* Ga₂Al₂PAs₃ (No. 115), (001) in-plane biaxial strain of +0.5%: r²SCAN lowest optical phonon frequency at Γ (imaginary shown as negative) 76.86 cm⁻¹, mean electronic dielectric constant ε∞ 9.398, zero-frequency electronic refractive index (directional average) 3.066
* CuO2 (Fd-3m): WC (remark: doubtful: the run may have ended in a false, metastable or unconverged electronic or spin state) volume per atom 11 A^3/atom [experiment: CuO2 (Fmmm): volume 18.93 Å³/atom (diffraction)]
* HfSi3C2Ge2 (P3m1): TPSS (remark: doubtful: it includes the strain energy of another functional's geometry) heat of formation 0.0 eV per atom
* CoBi₂TiO₆ (No. 15): PBE+U cell length a 9.769 Å, b lattice parameter 5.587 Å, length of lattice vector c 9.863 Å, lattice parameter β (conventional cell) 108.7 deg
* HfAuAl (No. 216): optB88-vdW heat of formation -0.6 eV per atom
* aluminium arsenide (AlAs): r²SCAN calculated density 3.698 g/cc, average nearest-neighbour interatomic distance 2.459 Å, cell length a 5.678 Å, closest interatomic contact involving aluminum 2.459 Å [experiment: density 3.76 g/cm³ (zincblende), a = 5.66 Å (zincblende, 291 K)]
* Ta₄GeC₃ (No. 215), [001] axis strained by +1.5%, remaining dimensions unchanged: DFT-LDA average DOS within approximately ±0.2 eV of the Fermi level 0.361 states/eV per atom, E_strained − E_unstrained 2.759 meV/atom, applied uniaxial stress (σ > 0 for tension) 3.864 GPa
* TaWSe₄ (No. 12), +1% uniaxial deformation along [001]: PBE+D3(BJ) average lateral strain -0.169 %
* HfTaFe₄ (No. 186): PET-OMat-S (machine-learned potential) (remark: without LO-TO splitting) highest optical phonon frequency at Γ 332 cm⁻¹
* Ag2ZnSnS4 (I-42m): PET-OMAD-S (machine-learned potential) volume per atom 22 A^3/atom
* CaIrO3 (Cmcm), at 4 GPa: GGA-PBEsol (remark: doubtful) average DOS within approximately ±0.2 eV of the Fermi level 0.579 states/eV per atom, maximum atom-resolved spin moment 0.237 μ_B
* Ge₅Si (No. 44), (001) in-plane biaxial strain of -0.75%: HSE06@PBE calculated band gap Eg 0.9 eV
* zinc-blende GaSb (F-43m), +1.5% uniaxial strain along [110], other dimensions held: GGA-PBE E_strained − E_unstrained 1.572 meV/atom, applied uniaxial stress (σ > 0 for tension) 1.249 GPa
* Gd₂IrPdSi₂ (No. 26): PBE+U cell length a 4.339 Å, b lattice parameter 7.456 Å, length of lattice vector c 7.076 Å
* Li2ScCoF7 (Imma): r²SCAN magnetization M 0.0 μB/atom
* CsK₃Hg₄Sb₄ (No. 10), +4.5% uniaxial deformation along [100]: GGA-PBE maximum first-shell bond length around mercury 2.906 Å, average lateral strain -1.185 %